First-principles data

compound & space group & method & remark & E_form [eV per atom] & experimental value \\
\hline
Pb₂CaFeO₄ & Pmmm & DFT (PBEsol) & - & -1.33 & - \\
HfTiSi₃Ge & Cm & PET-OMat-S (machine-learned potential) & - & -0.51 & - \\
TiZr₄O₁₀ & I4/mmm & DFT (PBEsol) & - & -3.38 & - \\
HfSiO₄ (hafnium orthosilicate) & P6₃mc & DFT (PBEsol) & - & -2.98 & HfSiO4 (I41/amd): formation enthalpy -2050 kJ/mol, or -3.542 eV/atom (powder, 298 K, drop solution calorimetry) \\
VHfTaSe6 & P3m1 & PBE+D3(BJ) & - & -0.90 & - \\
BaPbSi₂O₆ & Amm2 & DFT (PBE) & doubtful: it relaxed to a cell whose proportions differ from the given one's by over 8% & -2.33 & - \\
Rh3Pb2S2 & R-3m & DFT (PBE) & doubtful: it includes the strain energy of another functional's geometry & -0.33 & - \\
ScInO3 & R-3c & DFT (PBEsol) & - & -2.51 & - \\
LaPdFeGe₂ & F222 & DFT (PBEsol) & - & -0.67 & - \\
Lu₃Sc₅Se & P6̄2m & r2SCAN+SOC & doubtful: it includes the strain energy of another functional's geometry & -0.41 & - \\
Al₄SbP₃ & P4̄3m & DFT (PBEsol) & - & -0.41 & - \\
AuZr₂ & I4/mmm & MACE-MPA-0 (machine-learned potential) & - & -0.42 & - \\